DFT results

| Formula | Symmetry | Case | measured | Method | Remark | Result |
|---|---|---|---|---|---|---|
| InAlBAs3 | Pmn2_1, orthorhombic | - | - | DFT-PBEsol | - | incompressibility 76 GPa |
| CaCoGeSi2 | I4mm, tetragonal | - | - | DFT (LDA) | - | electronic density of states near the Fermi level (within about 0.2 eV) 0.356 states/eV per atom |
| CdTi | P-6m2 | - | - | r2SCAN+rVV10 | - | electronic density of states near the Fermi level (within about 0.2 eV) 0.685 states/eV per atom |
| Co4Ni2Pt3 | C2/m, monoclinic | - | - | SOGGA11 | - | enthalpy of formation -0.1 eV per atom |
| Mg2In3GaO8 | R-3m, rhombohedral | (11-20) biaxial strain, ε = -1.2% | - | DFT (r2SCAN) | - | average volume per atom 12 Å^3/atom |
| SrGe2Te3 | P-3m1, trigonal | - | - | DFT-PBEsol | - | average volume per atom 29 Å^3/atom |
| Ru2CuAl3 | P4/mmm, tetragonal | - | - | MS2 | doubtful: it includes the strain energy of another functional's geometry | enthalpy of formation -0.6 eV per atom |
| HfWPt4 | Pmmm, orthorhombic | - | - | PET-OMat-S (machine-learned potential) | - | modulus of rigidity (Hill average) 107.3 GPa; Young's modulus (Voigt–Reuss–Hill average) 280.0 GPa; Voigt-Reuss-Hill Poisson ratio ν_VRH 0.304; polycrystalline longitudinal elastic wave velocity vl 4.423 km/s; vt (polycrystal) 2.345 km/s; Debye temperature derived from elastic moduli 308.4 K |
| RhPt2Al3 | P4/mmm, tetragonal | - | - | DFT (r2SCAN) | - | computed bandgap energy 0.0 eV |
| CuSiPS | R3m, rhombohedral | - | - | DFT (r2SCAN) | without LO-TO splitting | ω_max(Γ) 574 cm-1 |
| Mg3ZnSe4 | R-3m, rhombohedral | external pressure of 5 GPa | - | DFT-PBEsol | - | computed direct band gap 1.332 eV |
| Sr3CaO4 | Cmmm, orthorhombic | - | - | hybrid DFT (HSE06) | - | computed bandgap energy 4.8 eV |
| BaInGaTe4 | P-42m, tetragonal | - | - | LAK | - | computed bandgap energy 1.2 eV |
| Mn2CSb | P63/mmc | - | - | SevenNet-0 (machine-learned potential) | doubtful: it relaxed to a cell whose proportions differ from the given one's by over 8% | frequency of the lowest Γ-point optical mode (negative values denote imaginary frequencies) -95.94 cm-1 |
| Ga2AlN3 | I-4m2, tetragonal | (110) biaxial strain, ε = -0.75% | Ga2AlN3 (alloy, P63mc): band gap = 4.09 eV (film, photoluminescence peak) | DD-RSH-CAM | - | computed direct band gap 4.356 eV |
| ZrZnSn2 | P4/mmm, tetragonal | - | - | DFT (r2SCAN) | - | frequency of the lowest Γ-point optical mode (negative values denote imaginary frequencies) 65.37 cm-1 |
| HfSc2Cu3Al6 | C2/m | - | - | r2SCAN+SOC | - | electronic density of states near the Fermi level (within about 0.4 eV) 0.420 states/eV per atom; mixing enthalpy with respect to P4/mmm HfCuAl2 and P4/mmm ScCuAl2 -4.254 meV per atom |
| CaAl2SiSn | P3m1 | - | - | PET-OMAD-S (machine-learned potential) | - | enthalpy of formation -0.3 eV per atom |
| Sc4Al3GaO12 | P-1, triclinic | - | - | hybrid DFT (HSE06) | - | computed direct band gap 6.738 eV |
| Al3PAsSb | Cm, monoclinic | - | - | B3LYP | - | computed direct band gap 2.179 eV |
| C4Nb7Mo | P3m1, trigonal | - | - | vdW-DF-cx | doubtful: it includes the strain energy of another functional's geometry | enthalpy of formation -0.5 eV per atom |
| Sr2CuO2Se | P4/mmm, tetragonal | - | - | DFT-PBEsol | - | electronic density of states near the Fermi level (within about 0.4 eV) 0.319 states/eV per atom; Γ-point frequency of the computational cell's topmost phonon branch 546.6 cm-1 |
| Ag3CuS2 | R-3m | - | Ag3CuS2 (jalpaite, I41/amd): density = 6.76 g/cm³ | DFT-PBEsol | - | cell parameter a 7.767 angstrom; unit-cell parameter c 8.049 angstrom; ρ 5.345 g/cm^3; average nearest-neighbor distance 2.207 angstrom |
| TiIrSi2 | Pmn2_1, orthorhombic | - | - | PET-OMat-S (machine-learned potential) | - | modulus of rigidity (Hill average) 34.01 GPa; Young's modulus (Voigt–Reuss–Hill average) 95.79 GPa; Voigt-Reuss-Hill Poisson ratio ν_VRH 0.408; polycrystalline longitudinal elastic wave velocity vl 5.042 km/s; vt (polycrystal) 1.984 km/s; Debye temperature derived from elastic moduli 276.2 K |
| TaNb5As2P4 | P1, triclinic | - | - | DFT (LDA) | - | computed bandgap energy 0.0 eV |
| AgAl4 | R-3m, rhombohedral | -2% axial strain in the [11-20] direction | - | hybrid DFT (HSE06) | without LO-TO splitting | ω_max(Γ) 323 cm-1 |
| In4Pb | C2/m, monoclinic | - | - | DFT (r2SCAN) | - | electronic density of states near the Fermi level (within about 0.4 eV) 0.438 states/eV per atom; Γ-point frequency of the computational cell's topmost phonon branch 105.3 cm-1 |
| YHTe2 | P2_1/m, monoclinic | - | - | PET-OMAD-S+D3(BJ) (machine-learned potential) | - | modulus of rigidity (Hill average) 16.24 GPa; Young's modulus (Voigt–Reuss–Hill average) 40.72 GPa; Γ-point frequency of the computational cell's topmost phonon branch 2005 cm-1; Voigt-Reuss-Hill Poisson ratio ν_VRH 0.253 |
| Li2GeS3 | Cc | - | - | DFT (r2SCAN) | - | incompressibility 36 GPa |
| LiBaN | P4_2/mmc, tetragonal | - | - | PET-OMat-S (machine-learned potential) | - | incompressibility 43 GPa |
| AgTl2TaO4 | Cm, monoclinic | - | - | SevenNet-l3i5 (machine-learned potential) | without LO-TO splitting | ω_max(Γ) 788 cm-1 |
| MgZnPb2Br8 | C2/m, monoclinic | -4.5% axial strain in the [010] direction | - | optB88-vdW | - | strain energy per atom 8.103 meV per atom; applied uniaxial stress (σ > 0 for tension) -2.020 GPa |